Computed values

With PBEsol, we obtain for a neutral interstitial C atom in Si7 Zr10 [P-31m] (periodic cell with 34 atoms) a N(E) within ~0.4 eV of EF of 0.594 states/eV per atom.
With PBEsol, we obtain for a neutral B-site vacancy in B1 Se4 Y5 [I4/m] (relative to the pure elements, supercell of 40 atoms) an E_f of 1.08 eV.
With r2SCAN, we obtain for Ba3 Fe2 O9 Ti1 [P-3m1] a lattice constant a of 5.601 Å and a lattice parameter c of 6.855 Å.
Calculations on Ga5As3Te3 [Pmm2] with PBEsol yield a N(E) within ~0.4 eV of EF of 0.077 states/eV per atom.
With PBEsol, we obtain for neutral In on the Te site (3-fold site) in In1 Te8 Zr4 [R-3m] (periodic cell with 26 atoms) a N(E) within ~0.4 eV of EF of 0.491 states/eV per atom.
Calculations on a substitutional Sb impurity at the Se site (site 1 of 2) in Ag2 Ga2 Se3 Te1 [C2] (on 1 of 12 sublattice sites) with vdW-DF2 (remark: doubtful) yield a net spin magnetic moment per cell of 0.006 μ_B and a maximum local spin moment of 0.000 μ_B.
Calculations on a neutral La-site vacancy in Ag5 La1 [F-43m] (24-atom simulation cell, La-rich chemical potentials) with WC (remark: doubtful: it includes the strain energy of another functional's geometry) yield an E_f of 3.83 eV.
With MACE-MPA-0 (machine-learned potential), we obtain for Al2 C1 N3 O2 Ti8 [Cm] a volume per atom of 11.5 Å^3/atom.
With DD-r2SCANH, we obtain for a substitutional Cu impurity at the Si site in orthorhombic beryllium silicon nitride [Pna2_1] (on 1 of 8 sublattice sites) a calculated width of the largest electronic gap close to EF of 4.521 eV, a calculated energy separation between the highest filled and lowest empty states of 2.670 eV, a net spin magnetic moment per cell of 3 μ_B and a maximum local spin moment of 0.893 μ_B.
With HSE06, we obtain for Ag2 Ga1 Y3 [C2/m] a volume per atom of 23.8 Å^3/atom.
With r2SCAN+rVV10, we obtain for a substitutional Mg impurity at the Ga site (site 1 of 2) in γ-gallium selenide [R3m] (on 1 of 14 sublattice sites) a ΔE_sub of 0.07 eV.
Calculations on the (100) surface of inverse trirutile Cr2WO6 [P42/mnm] (4.6 Å film) with MACE-MPA-0 (machine-learned potential) (remark: not the ground state) yield a surface formation energy of 1.30 J m-2.
With r2SCAN, we obtain for Pd3 Pt4(010) surface [Immm] (3.9-Å-thick slab) a work function Φ of 5.47 eV.
Calculations on Ce1 Cs2 I6(111) surface [Fm-3m] (20.3-Å-thick slab) with HSE06 yield a calculated minimum direct energy gap of 1.922 eV.
With PBEsol, we obtain for Mo1 Ta4 V1(101) surface [P4/mmm] (12.1-Å-thick slab) a surface formation energy of 3.10 J m-2.
With PBEsol, we obtain for Cd1 Hg1 S1 Se1 [P3m1] a modulus of rigidity (Hill average) of 15.05 GPa, a Young's modulus (Voigt–Reuss–Hill average) of 41.40 GPa, a c11 of 76.49 GPa, a c12 of 48.01 GPa and a c13 of 40.31 GPa.
Calculations on a substitutional Cu impurity at the P site (site 1 of 2) in orthorhombic cadmium diphosphide (on 1 of 16 sublattice sites) with GW (G0W0 from r2SCAN) yield a calculated width of the largest electronic gap close to EF of 1.456 eV and a calculated energy separation between the highest filled and lowest empty states of 1.456 eV. Experiment gives undoped CdP2 (P43212) a band gap of 2.06 eV (single crystal, 300 K).
Calculations on a neutral N vacancy (next to 4 In and 2 Sc) in ScInN2 [C2/c] (32-atom cell, from the pure elements) with r2SCAN yield an E_f of 2.69 eV.
Calculations on Cd6 Mg1 Se1 Te6 [R3m] with PET-OMat-S (machine-learned potential) yield a bulk elastic modulus of 36 GPa.
With HSE06, we obtain for VW8Mo4 [R-3m] a calculated band gap of 0.00 eV.
With LDA, we obtain for a substitutional Pb impurity at the Mg site in Mg1 Pt1 Rh2 [P4/mmm] (on 1 of 8 sublattice sites) (remark: doubtful: it includes the strain energy of another functional's geometry) a ΔE_sub of 1.72 eV.
With r2SCAN+D3(BJ), we obtain for neutral Ge on the Al site in Al3 Ge1 Ir1 Sn1 Y3 [P3] (relative to the pure elements, supercell of 27 atoms) (remark: doubtful: it includes the strain energy of another functional's geometry) an E_f of 0.84 eV.
Calculations on Fe1 Ni2 Pt1(100) surface [I-4m2] (7.3-Å-thick slab) with r2SCAN+rVV10 yield a magnetic moment of 1.32 μB per atom.
Calculations on S substituting for O (3-fold site) in Mg2WO5 [Cmcm] (1 in 30) with HSE06 yield a calculated width of the largest electronic gap close to EF of 3.139 eV and a calculated energy separation between the highest filled and lowest empty states of 3.139 eV.
With r2SCAN, we obtain for B2 Co1 Mn1(010) surface [Pmc2_1] (7.9-Å-thick slab) a ⟨dNN⟩ of 1.911 Å, a distance between the top and bottom atomic planes of the slab of 6.879 Å and a shortest interatomic contact of 1.638 Å.
Calculations on Cu1 Sc3(010) surface [Immm] (7.1-Å-thick slab) with HISS yield a work function Φ of 3.47 eV.
Calculations on Ni3 Sc2 Y1 [P4/mmm] with LDA yield a calculated band gap of 0.00 eV.
With HISS, we obtain for Al1 Ca2 F8(100) surface [C2/m] (4.4-Å-thick slab) (remark: doubtful: the average over energy may be far from the value at the Fermi level itself, and can even change the other way) a N(E) within ~0.2 eV of EF of 0.499 states/eV per atom.
Calculations on Ga4Al2P3Sb2As [R3] with PET-OMat-S (machine-learned potential) yield a volume per atom of 24.1 Å^3/atom.
Calculations on Cl6 Na1 Rb2 Rh1(10-10) surface [P-3m1] (12.0-Å-thick slab) with PBEsol yield a calculated band gap of 1.81 eV.
Calculations on a neutral Sb-site vacancy (next to 4 Al) in Al4 As2 Ga1 Sb3 [P1] (relative to the pure elements, supercell of 40 atoms) with PBEsol yield an E_f of 3.15 eV.
Calculations on the (001) surface of ZrTiO4 [C2/m] (21.7 Å film) with HSE06 yield a valence band maximum below the vacuum level of 7.26 eV.